{"compound": "stishovite (SiO2)", "space_group": "P42/mnm", "method": "RPBE+D3", "calculated band gap [eV]": 5.0, "experiment": "optical gap 8.75 eV (single crystal, 290 K, optical absorption threshold)"}